Computed values

With B1WC, we obtain for yttrium oxide fluoride (space group F-43m) (at the lattice parameters of LaOF) a lowest optical phonon at the zone centre (negative if imaginary) of 119.5 cm⁻¹. With HSE12s, we obtain for Ti4AlO2S (space group P-6m2) a lowest optical phonon at the zone centre (negative if imaginary) of 125.3 cm⁻¹. With HSEsol, we obtain for Si3CGe2 (space group I-4m2) (-3.6% uniaxial strain along [110]) a lowest optical phonon at the zone centre (negative if imaginary) of 89.21 cm⁻¹. Calculations on Al3CuSb2Te2 (space group P-4m2) with DFT-r2SCAN yield a lowest optical phonon at the zone centre (negative if imaginary) of 51.63 cm⁻¹. With DFT-r2SCAN, we obtain for Rh5Ta3 (space group Cmmm) ((001) biaxial strain, ε∥ = +1.6%, ε⊥ = 0) a lowest optical phonon at the zone centre (negative if imaginary) of 97.15 cm⁻¹. With DFT-PBEsol, we obtain for Zn5Se3STe (space group Cm) ((001) biaxial strain, ε∥ = +2%, ε⊥ = 0) a lowest optical phonon at the zone centre (negative if imaginary) of 50.42 cm⁻¹. Calculations on zinc-blende mercuric telluride (uniaxial strain ∥ [111]: +2%) with SG4 yield a lowest optical phonon at the zone centre (negative if imaginary) of 106.2 cm⁻¹. Calculations on NbMo2Si6 (space group C222) (+1% biaxial strain in the (001) plane) with DFT-r2SCAN yield a lowest optical phonon at the zone centre (negative if imaginary) of 180.7 cm⁻¹. Calculations on vanadium aluminium carbide (space group R3m) with BEEF-vdW yield a lowest optical phonon at the zone centre (negative if imaginary) of 182.7 cm⁻¹. Calculations on Ga6P2As3Sb (space group P-4m2) ((001) biaxial strain, ε∥ = +3%, ε⊥ = 0) with DFT-HSE06 yield a lowest optical phonon at the zone centre (negative if imaginary) of 53.15 cm⁻¹. Calculations on TeO2 (space group Fdd2) (+1% biaxial strain in the (001) plane) with DFT-r2SCAN yield a lowest optical phonon at the zone centre (negative if imaginary) of 135.6 cm⁻¹, a mean electronic relative permittivity of 4.400 and a long-wavelength refractive index (mean over directions) of 2.098. As measured, unstrained TeO2 (P41212) has a refractive index of 2.35. As measured, unstrained TeO2 (alpha, tetragonal paratellurite, P41212) has an electronic permittivity of 5.38 (single crystal, along c, 300 K, FT-IR reflectance). With DFT-PBEsol, we obtain for Ca2ScAgO4 (space group P4/mmm) a lowest optical phonon at the zone centre (negative if imaginary) of -124.7 cm⁻¹, a mean electronic relative permittivity of 4.638, a long-wavelength refractive index (mean over directions) of 2.154 and a birefringence (extraordinary less ordinary index) of 0.060. With vdW-DF-cx, we obtain for PbInIr2 (space group P4/mmm) a lowest optical phonon at the zone centre (negative if imaginary) of 73.41 cm⁻¹. With DFT-HSE06, we obtain for InNiPdSc (space group F-43m) a lowest optical phonon at the zone centre (negative if imaginary) of 95.77 cm⁻¹. With HSE06+D3, we obtain for Al2Zn2Se5 (space group P-3m1) a lowest optical phonon at the zone centre (negative if imaginary) of -62.63 cm⁻¹. Calculations on In2Ni2Co (space group P3m1) with PET-OMat-S (machine-learned potential) yield a lowest optical phonon at the zone centre (negative if imaginary) of 104.8 cm⁻¹.